Calculated properties

monoclinic RhPoBr [C2/m, #12], 2D form, 1 layer by rVV10 → formation energy from the elements -0.32 eV per atom
monoclinic ReMoVSe₅Te [Cm, #8] by r2SCAN+D3(BJ) → formation energy from the elements -0.58 eV per atom
rhombohedral Sc₄In₃AlN₈ [R3m, #160] by r2SCAN+SOC (remark: doubtful: it includes the strain energy of another functional's geometry) → formation energy from the elements -1.18 eV per atom
FeIr2Al4 [P4/mmm] by PET-OMat-S (machine-learned potential) → formation energy from the elements -0.67 eV per atom
orthorhombic Cs₂KLi₃Se₃O₁₂ [Imm2, #44] by r2SCAN+D3(BJ)-ATM → formation energy from the elements -1.55 eV per atom
cubic Pd₁₂Al₃Cd [Im3̄m, #229] by mBEEF → formation energy from the elements -0.59 eV per atom
trigonal Co₂GaGe₂ [P3̄m1, #164] by r2SCAN+rVV10 (remark: doubtful: it includes the strain energy of another functional's geometry) → formation energy from the elements -0.12 eV per atom
monoclinic CaYCuTe₃ [P2₁/m, #11] by r2SCAN meta-GGA → formation energy from the elements -1.35 eV per atom
ZrTe2 [C2/m] by DFT (PBEsol) → formation energy from the elements -0.89 eV per atom; vs experiment: ZrTe2 (P-3m1): formation enthalpy = -294.1 kJ/mol, or -1.016 eV/atom (powder, 298.15 K, fluorine combustion calorimetry)
monoclinic Cu₄Cd₂SnSiS₂Se₆ [Cm, #8] by DFT-LDA (remark: doubtful: it includes the strain energy of another functional's geometry) → formation energy from the elements -0.38 eV per atom
orthorhombic LaLuTa₂N₄O₂ [Fmm2, #42] by DFT (PBEsol) → formation energy from the elements -2.00 eV per atom
rhombohedral GeBi₂S₂Te₂ [R3m, #160], 2D form, 1 layer by r2SCAN+rVV10 → formation energy from the elements -0.22 eV per atom
rhombohedral Mo₂Si₅C₇ [R3m, #160] by r2SCAN+SOC (remark: doubtful: it includes the strain energy of another functional's geometry) → formation energy from the elements -0.07 eV per atom
hexagonal Nb₅MoC₆ [P6̄2m, #189] by HSE06 hybrid DFT → formation energy from the elements -0.20 eV per atom
rhombohedral Ba₂AuO₂Br [R3̄m, #166] by HSE06 hybrid DFT → formation energy from the elements -2.10 eV per atom
hexagonal TaTiPtAl₃ [P6₃mc, #186] by BEEF-vdW → formation energy from the elements -0.61 eV per atom
LaGa3Al4O12 [Cm] by MACE-MPA-0+D3(BJ) (machine-learned potential) → formation energy from the elements -2.74 eV per atom
hexagonal K₂HfH₆ [P6̄2m, #189] by SevenNet-l3i5 (machine-learned potential) → formation energy from the elements -0.20 eV per atom
monoclinic ordered TiSe₂.₅S₀.₅ [Pm, #6] by rev-vdW-DF2 → formation energy from the elements -0.91 eV per atom
cubic Mg₃CdIr₄Rh₄Al₄ [P4̄3m, #215] by r2SCAN meta-GGA → formation energy from the elements -0.74 eV per atom
orthorhombic Sn₂Ge₈SeS₅Te₄ [Amm2, #38] by DFT-LDA (remark: doubtful: it includes the strain energy of another functional's geometry) → formation energy from the elements -0.18 eV per atom
rhombohedral InNbO₃ [R3̄, #148] by r2SCAN meta-GGA (remark: doubtful: it includes the strain energy of another functional's geometry) → formation energy from the elements -2.30 eV per atom
orthorhombic CaPdP [Pmc2₁, #26] by vdW-DF2 → formation energy from the elements -1.03 eV per atom
triclinic NbS₂F₂ [P1̄, #2], 2D form, 1 layer by DFT-LDA (remark: doubtful: it includes the strain energy of another functional's geometry) → formation energy from the elements -1.99 eV per atom